Formula  Space group  System  Method  Remark  Result
β-NbPd3(0 2 1)  -  -  r2SCAN  -  E_vac − E_F 4.6 eV
Ti6Ru6OsAl  C2/m, no. 12  -  r2SCAN  -  mean E_vac for a set of vacancies 3.31 eV
Fe2Ge  Pbcm  -  r2SCAN  -  mass density 8.04 g/cm^3; energy above the convex hull of competing phases 110 meV atom⁻¹; atomisation energy per atom 4.36 eV atom⁻¹; density of states at the Fermi energy 0.64 per eV per atom
Zr9Ti3C11  Cm, no. 8  -  r2SCAN  -  volume per atom 13 Å³/atom
NiTi7O16  P21/m, no. 11  -  r2SCAN+U  -  B_0 192 GPa
Tb2MgNi2  P4/mbm, no. 127  -  r2SCAN  -  mass density 7.61 g/cm^3; energy above the convex hull of competing phases 4 meV atom⁻¹; density of states at the Fermi energy 0.73 per eV per atom
Ba16CuAl6NbSb8S40  P1, no. 1  -  HSEsol  -  formation energy from the elements -1.5 eV atom⁻¹
La8Bi7O28(AsO4)  P2, no. 3  -  r2SCAN  -  formation energy from the elements -2.2 eV atom⁻¹
Pb2La2O7  Fd-3m, no. 227  -  G0W0 from r2SCAN  -  bandgap calculated with G0W0 2.36 eV
CaY14HfON15  P4mm  -  r2SCAN+rVV10  -  formation energy from the elements -2.1 eV atom⁻¹
Pb15GdPS15  I4mm  -  HSEsol  -  largest local moment 6.99 Bohr magnetons; J_s 0.10 T
AlVO3  R3c  -  HSE06  -  largest local moment 1.55 Bohr magnetons; J_s 0.50 T; energy of the lowest non-ferromagnetic order relative to the ferromagnetic state 5 meV per magnetic atom
Cs2Cd2AsTeCl  I4mm, no. 107  -  r2SCAN  -  total magnetic moment per atom 0.0 μB per atom
Be2BPN4  I-4, no. 82  -  r2SCANh  -  calculated E_g^dir 5.12 eV; mass density 3.35 g/cm^3; energy above the convex hull of competing phases 29 meV atom⁻¹
RbGdSi(CN2)4  I-4, no. 82  -  an estimate of Ce³⁺'s light (PBEsol ΔSCF and a learned potential's force constants, scaled to measurement)  -  estimated E_em (Ce³⁺, 5d→4f) 3.03 eV
Tl6Cd2Br3Cl7  Cm  (001) surface  r2SCAN+rVV10  perhaps lowered by a distortion  surface formation energy 0.3 J/m^2